EAM (force field) gives hunchunite (Au2Pb) (+3.6% biaxial strain in the (110) plane) a lowest optical-branch frequency at the BZ center (negative for an imaginary mode) of 38.47 cm⁻¹.
PET-MAD-S 1.6 (machine-learned potential) gives PbSi5C6 in P3m1 an incompressibility of 186 GPa.
DFT (PBE) gives KAlHf2O6 in #225 an electronic DOS in a window of about ±0.2 eV centered on the Fermi energy of 0.487 states/eV per atom, a shear modulus (VRH average) of 69.20 GPa, an aggregate Young's modulus Y (VRH) of 179.6 GPa, a c11 of 307.3 GPa, a c12 of 68.11 GPa and a c44 of 47.18 GPa.
r2SCAN meta-GGA gives In8TeSeS6 in #8 (-1.5% biaxial strain in the (010) plane) a directional harmonic mean hole mass ⟨1/mh*⟩⁻¹ of 0.805 m_e.
PBE+D3(BJ) predicts that Cd2AsI in #156 (+1.5% shear strain between [0001] and [1-100]) (remark: without LO-TO splitting) has a top zone-centre optical mode of 207 cm⁻¹.
PET-MAD-S 1.6 (machine-learned potential) gives Pb2Ge2Se2TeS in #123 (remark: without LO-TO splitting) a top zone-centre optical mode of 174 cm⁻¹.
DFT (PBE) gives In2GaAlO6 in #8 a computed electronic band gap of 1.61 eV.
SevenNet-0 (machine-learned potential) gives Ba3TaHf2O9 in #123 a ΔEf of -3.25 eV per atom.
DFT (PBEsol) gives CdZnTe2 in #156 (+1.6% uniaxial strain along [1-100]) a unit-cell parameter a of 4.468 Å, a lattice constant c of 7.301 Å, a volumetric mass density of 5.762 g cm⁻³, a mean nearest-neighbour (NN) spacing of 2.682 Å, a minimum first-shell distance around Cd of 2.778 Å and a maximum distance from Cd to its first-shell neighbors of 2.802 Å.
DFT (PBE) gives TiNiSi2 in #123 (+3% biaxial strain in the (001) plane) an electronic DOS in a window of about ±0.2 eV centered on the Fermi energy of 0.478 states/eV per atom, an energy relative to the unstrained structure of 17.15 meV per atom and an avg. in-plane stress (+ = tension) of 6.869 GPa.
DFT (PBEsol) predicts that In4AlAsSb4 in #99 has a ΔEf of 0.09 eV per atom.
PET-OMAD-S (machine-learned potential) predicts that W2GeSi3 in #65 (at 7.5 GPa) has an atomic volume of 13.3 Å³ per atom.
PBE+D3(BJ) predicts that InSe in P63/mmc has a volumetric mass density of 6.428 g cm⁻³, a mean nearest-neighbour (NN) spacing of 2.933 Å, a unit-cell parameter a of 3.992 Å, a lattice constant c of 7.253 Å and a d_min(In–any atom) of 2.933 Å. Measurements on InSe (rhombohedral, R3m) find a density of 5.59 g/cm³.
r2SCAN meta-GGA gives W3MoO12 in Cm (+2.4% uniaxial strain along [100], other dimensions held) a uniaxial stress (tension positive) of 5.405 GPa.
WC gives TaNb3C2N2 in #25 an electronic DOS in a window of about ±0.2 eV centered on the Fermi energy of 0.557 states/eV per atom.
DFT (PBE) predicts that tetrarooseveltite (bismuth orthoarsenate) (+2% biaxial strain in the (001) plane) has a directional harmonic mean hole mass ⟨1/mh*⟩⁻¹ of 1.148 m_e, an energy relative to the unstrained structure of 6.642 meV per atom and an avg. in-plane stress (+ = tension) of 4.142 GPa.
DFT (PBE) gives SrZrNi2Sb2 in #160 a ΔEf of -0.68 eV per atom.
DFT (PBEsol) predicts that zinc-blende cadmium monosulfide in #216 (at 2 GPa) (remark: doubtful) has a direction-averaged optical dielectric constant of 6.475 and an isotropically averaged refractive index n(λ → ∞) of 2.545. Experimentally, CdS (hawleyite, F-43m) at ambient pressure has a refractive index of 2.5 (at 589 nm). Experimentally, CdS (zincblende, F-43m) at ambient pressure has an electronic permittivity of 5.27.
PET-OMat-S (machine-learned potential) predicts that gamma-Si3N4 in Fd-3m has an atomic volume of 8.4 Å³ per atom. Experiment gives Si3N4 (P63/m) a volume of 10.40 Å³/atom (295 K, diffraction).
PET-MAD-S 1.6 (machine-learned potential) gives NaInGeF6 in #216 a shear modulus (VRH average) of 13.46 GPa, an aggregate Young's modulus Y (VRH) of 35.76 GPa, a c11 of 59.06 GPa, a c12 of 22.59 GPa and a c44 of 10.96 GPa.
PBEsol+D3(BJ) predicts that perovskite potassium trifluoromagnesate has a computed electronic band gap of 7.19 eV.
RPBE gives Zr2TaMoC4 in #12 an electronic DOS in a window of about ±0.2 eV centered on the Fermi energy of 0.352 states/eV per atom.
DFT (PBE) predicts that Sr2HfTiO6 in #225 (+2.4% biaxial strain in the (111) plane, other dimensions held) has a directional harmonic mean hole mass ⟨1/mh*⟩⁻¹ of 1.298 m_e, an energy relative to the unstrained structure of 16.93 meV per atom and an avg. in-plane stress (+ = tension) of 8.440 GPa.
optB86b-vdW predicts that Pt4GeSi3 in #6 (remark: doubtful: it includes the strain energy of another functional's geometry) has a ΔEf of -0.59 eV per atom.